TiNbO₄ in I4̄m2 was studied in DFT-PBEsol, where its near-Fermi-level density of states (DOS, window half-width ≈ 0.2 eV) equals 0.633 states/eV per atom, its spin polarization near EF equals 51.89 % and its largest local magnetic moment (spin contribution) equals 0.391 μ_B.
Zr₄TiSe₅ in C2/m was studied in BLYP, where its near-Fermi-level density of states (DOS, window half-width ≈ 0.2 eV) equals 0.554 states/eV per atom.
Within DFT (LDA), Sc2BC2 in I4/mmm is found to have a near-Fermi-level density of states (DOS, window half-width ≈ 0.2 eV) of 0.360 states/eV per atom.
Ag₅Au₂ in C2/m was studied in DFT-PBEsol, where its near-Fermi-level density of states (DOS, window half-width ≈ 0.2 eV) equals 0.270 states/eV per atom.
AgSbTe2 in Cmmm was studied in HSE12, where its near-Fermi-level density of states (DOS, window half-width ≈ 0.2 eV) equals 0.228 states/eV per atom and its ⟨vF⟩ equals 9.551 10⁵ m/s.
D019 Fe₃Ga (+3% equibiaxial strain in (0001)) was studied in GAM, where its near-Fermi-level density of states (DOS, window half-width ≈ 0.2 eV) equals 0.996 states/eV per atom, its spin polarization near EF equals -67.97 % and its largest local magnetic moment (spin contribution) equals 2.777 μ_B. Experimentally, unstrained Fe3Ga (Fm-3m) has an ordered moment of 1.7 μB (for Fe).
Within N12-SX, Mg₅Pd₄Pt in P4/mmm ([100]–[001] shear strain: +1.12%) (remark: doubtful) is found to have a near-Fermi-level density of states (DOS, window half-width ≈ 0.2 eV) of 0.209 states/eV per atom.
Ag in Im-3m (at 2.5 GPa) was studied in rSCAN, where its near-Fermi-level density of states (DOS, window half-width ≈ 0.2 eV) equals 0.269 states/eV per atom and its ⟨vF⟩ equals 14.39 10⁵ m/s.
TiRh₄Zn₂Ge in P4/mmm (-2% equibiaxial strain in (001)) was studied in DFT-PBEsol, where its near-Fermi-level density of states (DOS, window half-width ≈ 0.2 eV) equals 0.241 states/eV per atom and its mean biaxial stress (tension positive) equals -2.772 GPa.
Within DFT-PBEsol, Ru₃Ni in Pmm2 (-1.5% equibiaxial strain in (001)) is found to have a near-Fermi-level density of states (DOS, window half-width ≈ 0.2 eV) of 1.011 states/eV per atom, a ⟨vF⟩ of 3.465 10⁵ m/s, a strain-induced change in total energy of 11.56 meV atom⁻¹ and a mean biaxial stress (tension positive) of -9.462 GPa.
Within r2SCAN+rVV10, FeIr4Mg3 in P4/mmm is found to have a near-Fermi-level density of states (DOS, window half-width ≈ 0.2 eV) of 0.600 states/eV per atom, a spin polarization near EF of 24.22 % and a largest local magnetic moment (spin contribution) of 3.307 μ_B.
Within WC, HgSiSe in P3m1 (at 1 GPa) is found to have a near-Fermi-level density of states (DOS, window half-width ≈ 0.2 eV) of 0.287 states/eV per atom and a ⟨vF⟩ of 7.281 10⁵ m/s.
Within DFT-r2SCAN, V₈Au in I4/mmm (ε_[001] = -1%, uniaxial) is found to have a near-Fermi-level density of states (DOS, window half-width ≈ 0.2 eV) of 0.947 states/eV per atom, a strain-induced change in total energy of 0.838 meV atom⁻¹ and a uniaxial stress σ (positive in tension) of -1.881 GPa.
Within AM05, SrZn₄Sn in F4̄3m is found to have a near-Fermi-level density of states (DOS, window half-width ≈ 0.2 eV) of 0.441 states/eV per atom.
Within DFT-PBEsol, RbAg₃Cl₆ in Cmmm is found to have a near-Fermi-level density of states (DOS, window half-width ≈ 0.2 eV) of 0.366 states/eV per atom.
Co₃AgAl₄ in P4/mmm (at a pressure of 3 GPa) was studied in AM05, where its near-Fermi-level density of states (DOS, window half-width ≈ 0.2 eV) equals 0.489 states/eV per atom.
CaCuFeGe₂ in I4̄m2 was studied in AM05 (remark: not the ground state), where its near-Fermi-level density of states (DOS, window half-width ≈ 0.2 eV) equals 0.686 states/eV per atom, its spin polarization near EF equals -32.90 % and its largest local magnetic moment (spin contribution) equals 2.074 μ_B.
Within PBEsol+U+SOC, Gd₂InO₂ in I4/mmm is found to have a near-Fermi-level density of states (DOS, window half-width ≈ 0.2 eV) of 0.531 states/eV per atom, a largest local magnetic moment (spin contribution) of 6.846 μ_B and a maximum on-site orbital magnetic moment (absolute value) of 0.005 μ_B.
Within DFT (LDA), fcc Fe in Fm-3m is found to have a near-Fermi-level density of states (DOS, window half-width ≈ 0.2 eV) of 2.043 states/eV per atom, a ⟨vF⟩ of 2.322 10⁵ m/s, a spin polarization near EF of -13.72 % and a largest local magnetic moment (spin contribution) of 2.267 μ_B. When it is measured, the ordered moment is 0.7 μB (γ (fcc), for Fe, approximate, metastable γ-Fe at low temperature).
CrSi2 in P4/mmm was studied in DFT-PBEsol (remark: not the ground state; doubtful), where its near-Fermi-level density of states (DOS, window half-width ≈ 0.2 eV) equals 0.517 states/eV per atom and its ⟨vF⟩ equals 3.527 10⁵ m/s.
Within DFT-r2SCAN, ScNbMnFe in P4₂/mmc (+3% equibiaxial strain in (001)) is found to have a near-Fermi-level density of states (DOS, window half-width ≈ 0.2 eV) of 0.872 states/eV per atom, a spin polarization near EF of -24.43 % and a largest local magnetic moment (spin contribution) of 3.283 μ_B.
Within optB88-vdW, RuRhCo₂Al₄ in I4/mmm (-1.5% equibiaxial strain in (001)) is found to have a near-Fermi-level density of states (DOS, window half-width ≈ 0.2 eV) of 0.274 states/eV per atom.
Within DFT-HSE06, HfNb₂P in Cmcm is found to have a near-Fermi-level density of states (DOS, window half-width ≈ 0.2 eV) of 0.308 states/eV per atom.
Within DFT (LDA), Au₄Ga₃Bi₃ in P3m1 (+1% equibiaxial strain in (0001)) is found to have a near-Fermi-level density of states (DOS, window half-width ≈ 0.2 eV) of 0.403 states/eV per atom.
BaAgCu₂ in R3̄m was studied in MS-PBEl, where its near-Fermi-level density of states (DOS, window half-width ≈ 0.2 eV) equals 0.427 states/eV per atom and its ⟨vF⟩ equals 5.543 10⁵ m/s.
CuAgPtNiAl₄ in Pmmm was studied in HSE12s, where its near-Fermi-level density of states (DOS, window half-width ≈ 0.2 eV) equals 0.174 states/eV per atom.
SmSF in P4/nmm was studied in DFT-r2SCAN, where its near-Fermi-level density of states (DOS, window half-width ≈ 0.2 eV) equals 0.788 states/eV per atom, its spin polarization near EF equals 98.84 % and its largest local magnetic moment (spin contribution) equals 4.989 μ_B.
Within DFT-r2SCAN, MgHfPtZn in P4₂/mmc (+2.4% equibiaxial strain in (001)) is found to have a near-Fermi-level density of states (DOS, window half-width ≈ 0.2 eV) of 0.407 states/eV per atom, a strain-induced change in total energy of 6.602 meV atom⁻¹ and a mean biaxial stress (tension positive) of 2.072 GPa.
perovskite-type Mn4C in Pm-3m (+3.6% uniaxial strain along [001]) was studied in DFT-PBEsol (remark: doubtful), where its near-Fermi-level density of states (DOS, window half-width ≈ 0.2 eV) equals 0.831 states/eV per atom, its largest local magnetic moment (spin contribution) equals 3.234 μ_B, its E_MCA (positive: easy axis, negative: easy plane) equals -0.017 meV atom⁻¹, its Ku equals -0.251 MJ/m³, its orbital part of the moment on the most strongly magnetic element equals 0.021 μ_B and its strain-induced change in total energy equals 19.27 meV atom⁻¹.
Cr₄Cd₂CAs in P3̄m1 was studied in DFT-HSE06 (remark: not the ground state; doubtful), where its near-Fermi-level density of states (DOS, window half-width ≈ 0.2 eV) equals 0.555 states/eV per atom.
Within revTPSS, ZrTiVN₃ in P3m1 (+2.4% equibiaxial strain in (0001)) is found to have a near-Fermi-level density of states (DOS, window half-width ≈ 0.2 eV) of 0.547 states/eV per atom, a strain-induced change in total energy of 14.69 meV atom⁻¹ and a mean biaxial stress (tension positive) of 9.640 GPa.
Within DFT-r2SCAN, Pt₂CoAl₃ in P4/mmm is found to have a near-Fermi-level density of states (DOS, window half-width ≈ 0.2 eV) of 0.478 states/eV per atom.